Lattice constant a: theory against experiment

ThNi2Si2 (I4/mmm)
- calculated, GGA-PBEsol: 4.051 Å
- lab: 4.076 Å (diffraction)

3R-WS2
- calculated, rev-vdW-DF2: 3.173 Å
- calculated, HSE06+D3: 3.144 Å
- calculated, PBE+D3(BJ): 3.157 Å
- calculated, r²SCAN+D3(BJ): 3.171 Å
- calculated, rVV10: 3.216 Å
- lab: 3.16 Å (3R)

SiSbTe3 (R-3)
- calculated, rev-vdW-DF2: 7.235 Å
- calculated, r²SCAN+D3(BJ): 7.199 Å
- lab: 7.167 Å (single crystal, 293 K, single-crystal X-ray diffraction)

NiAs-type PtSn (P63/mmc)
- calculated, LDA: 4.092 Å
- calculated, PBE0: 4.124 Å
- calculated, r²SCAN: 4.139 Å
- calculated, GGA-PBEsol: 4.124 Å
- calculated, HSE: 4.122 Å
- lab: 4.111 Å (NiAs type (B8), X-ray diffraction)
- lab: 4.1 Å (NiAs type, composition may deviate from nominal)
- lab: 4.103 Å (NiAs type)
- lab: 4.11 Å (NiAs type)

KZnSb (P63/mmc)
- calculated, r²SCAN: 4.523 Å
- calculated, HSE: 4.548 Å
- calculated, GGA-PBEsol: 4.5 Å
- lab: 4.54 Å (diffraction)

MgLa2Pd2 (P4/mbm)
- calculated, r²SCAN: 7.896 Å
- lab: 7.821 Å (Mo2FeB2 type)

Mg2CeSi2 (P4/mmm)
- calculated, GGA-PBEsol: 4.165 Å
- lab: 4.25 Å (diffraction)

Tl2WCl6 (Fm-3m)
- calculated, r²SCAN: 9.828 Å
- calculated, GGA-PBE: 10.07 Å
- lab: 9.87 Å (diffraction)

antiperovskite Ca3PbO (Pm-3m)
- calculated, GGA-PBE: 4.873 Å
- calculated, GGA-PBEsol: 4.804 Å
- calculated, r²SCAN: 4.846 Å
- lab: 4.847 Å (diffraction)

Ti3Ag (P4/mmm)
- calculated, r²SCAN: 2.911 Å
- lab: 4.187 Å (diffraction)

antiperovskite CdCNi3
- calculated, GGA-PBEsol: 3.811 Å
- calculated, GGA-PBE: 3.861 Å
- lab: 3.84 Å (powder)

YbOBr (P4/nmm)
- calculated, r²SCAN+D3(BJ): 3.731 Å
- lab: 3.78 Å (PbFCl type)